Simulation summary

r2SCAN+SOC run on SrFe2PAs (space group I4mm), Sn substituting for As, 1 in 5 finished: DOS near E_F (about ±0.4 eV) = 0.659 states/eV per atom
r²SCAN run on Co2BiO6 (space group P-31m), (11-20) surface, 7.3 Å film finished: calculated E_gap = 0.00 eV
r²SCAN run on tetragonal NbPt₉Zn₂ (space group P4/mmm, tetragonal) finished: unit cell dimension a = 3.930 Å, unit-cell edge length c = 11.69 Å
evGW0@PBEsol run on monoclinic K₂PbSn₂Se₄ (space group C2/m, monoclinic), substitutional Ge on the Sn site (GeSn), sublattice concentration 1/12 finished: calculated maximum bandgap in the neighbourhood of the Fermi energy = 1.229 eV, calculated HOMO-LUMO energy gap ΔE_HL = 1.229 eV
RS-DDH run on Cd3O2S (space group Cc) finished: calculated maximum bandgap in the neighbourhood of the Fermi energy = 1.174 eV, calculated HOMO-LUMO energy gap ΔE_HL = 1.174 eV
PET-OMAD-S (machine-learned potential) run on monoclinic Ta₂NbW₃Al₂ (space group C2, monoclinic) finished: v_t (polycrystal) = 2.571 km/s, elastic Debye temperature θ_D = 339.0 K
r²SCAN run on hexagonal InGaO3 (space group P63/mmc), Mo substituting for In, 1 in 6 (remark: doubtful: two programs disagree under PBEsol) finished: largest local spin magnetic moment μ_spin = 2.502 μ_B
GGA-PBEsol run on Hf3Fe2In (space group P4/mmm) finished: DOS near E_F (about ±0.4 eV) = 0.680 states/eV per atom
r²SCAN run on Co3Al (space group Fm-3m), (110) surface, 7.9 Å film finished: magnetic moment = 1.22 μB per atom
GGA-PBEsol run on rhombohedral RbCeS₂ (space group R-3m, rhombohedral) finished: unit cell dimension a = 4.162 Å, unit-cell edge length c = 22.68 Å, D_calc = 4.241 g cm⁻³, average nearest-neighbor distance = 2.951 Å, average distance between Ce and its 6 nearest neighbours = 2.828 Å; vs measured: a = 4.246, c = 22.8 Å (Guinier powder diffraction)
r²SCAN run on trigonal HfTi₂TaN₄ (space group P3m1, trigonal), substitutional Nb on the Ta site (NbTa) (site 2 of 2), dopant: Nb, 16.7% finished: DOS near E_F (about ±0.4 eV) = 0.365 states/eV per atom
r2SCAN+D3(BJ)-ATM run on orthorhombic MgCd₃Sn₂O₈ (space group Imm2, orthorhombic), substitutional In on the Sn site (InSn), sublattice concentration 1/4 finished: M_tot per cell = 1 μ_B, largest local spin magnetic moment μ_spin = 0.179 μ_B
r²SCAN run on tetragonal InMn₂Rh₃ (space group P4/mmm, tetragonal) finished: magnetic moment = 1.49 μB per atom
optB86b-vdW run on monoclinic CrZn₄Ir₄ (space group Cm, monoclinic) (remark: doubtful: it includes the strain energy of another functional's geometry) finished: mixing energy relative to CrIr₈ and CrZn₈ in the I4/mmm structure = -66.29 meV atom⁻¹
GGA-PBEsol run on B2 CoGa (space group Pm-3m, cubic), substitutional Fe on the Ga site (FeGa), sublattice concentration 1/16 finished: unit cell dimension a = 2.838 Å, doped-site bond distance d_avg, averaged over the 8 nearest neighbours = 2.455 Å, relative change in volume per atom = -0.171 %
GGA-PBEsol run on orthorhombic CdPtRh₂O₆ (space group Cmmm, orthorhombic), substitutional S on the O site (SO) (2-fold site), sublattice concentration 1/24 finished: substitutional energy = 1.70 eV
HISS run on monoclinic PuPd₅Al₂ (space group C2/m, monoclinic), substitutional Sc on the Pu site (ScPu), sublattice concentration 1/4 finished: DOS near E_F (about ±0.4 eV) = 0.202 states/eV per atom, electron spin polarization in an energy window around E_F = -1.74 %, M_tot per cell = 5.044 μ_B, largest local spin magnetic moment μ_spin = 4.803 μ_B
GGA-PBEsol run on Sr2Bi2O2S3 (space group C2/m), Sb substituting for S (10-fold site), 1 in 9 finished: calculated maximum bandgap in the neighbourhood of the Fermi energy = 1.093 eV, calculated HOMO-LUMO energy gap ΔE_HL = 0.000 eV
PET-MAD-S 1.6 (machine-learned potential) run on tetragonal Cs₃H₂F (space group I4/mmm, tetragonal) finished: V/N = 30.0 Å³/atom
r²SCAN run on La2BiTe (space group R-3m), Br substituting for Te, 1 in 7 finished: DOS near E_F (about ±0.4 eV) = 0.508 states/eV per atom
HSE run on (10-10) hexagonal MgSc₂N surface (space group P6₃/mmc, hexagonal), 13.9-Å-thick slab finished: DOS near E_F (about ±0.2 eV) = 0.623 states/eV per atom
GGA-PBEsol run on orthorhombic CdHg₆SeTe₆ (space group Imm2, orthorhombic), substitutional Tl on the Hg site (TlHg) (site 1 of 3), sublattice concentration 1/12 finished: substitutional energy = 0.50 eV
GGA-PBEsol run on triclinic ZnHgGe₂P₂As₂ (space group P1, triclinic) finished: D_calc = 5.789 g cm⁻³, average nearest-neighbor distance = 2.391 Å, unit cell dimension a = 5.681 Å, b-axis length = 5.684 Å, unit-cell edge length c = 6.809 Å, average distance between Zn and its 4 nearest neighbours = 2.413 Å
HSE run on MnGaSn, (001)-cut slab, about 12 Å thick, with zinc in place of the outermost tin (remark: doubtful) finished: electron spin polarization in an energy window around E_F = -2.91 %
SOGGA run on (001) monoclinic Zr₂In surface (space group C2/m, monoclinic), 13.8-Å-thick slab finished: DOS near E_F (about ±0.2 eV) = 1.077 states/eV per atom
SevenNet-0 (machine-learned potential) run on Mn2Cr3AlSe8 (space group R-3m), neutral Mn vacancy, 28-atom cell, from the pure elements finished: formation energy E_f = 0.46 eV
HSE run on (110) monoclinic Pt₃Si surface (space group C2/m, monoclinic), 13.6-Å-thick slab finished: vacuum work function = 5.47 eV
HSE run on tetragonal Hf₃Ge₂ (space group P4/mbm, tetragonal), substitutional Ru on the Ge site (RuGe), sublattice concentration 1/12 finished: substitutional energy = 1.44 eV
r²SCAN run on orthorhombic ordered Ba₀.₅Ca₀.₅O (space group Pnma, orthorhombic) finished: calculated E_gap = 3.30 eV
GGA-PBEsol run on Pt4Sn (space group I4/m) finished: ΔH_f = -0.23 eV/atom
r²SCAN run on (10-10) rhombohedral Sr₅Mg surface (space group R32, rhombohedral), 8.1-Å-thick slab finished: vacuum work function = 2.62 eV
r²SCAN run on orthorhombic MnRh₆Ga (space group Pmmm, orthorhombic), substitutional Si on the Ga site (SiGa), sublattice concentration 1/4 (remark: doubtful: it includes the strain energy of another functional's geometry) finished: substitutional energy = -0.23 eV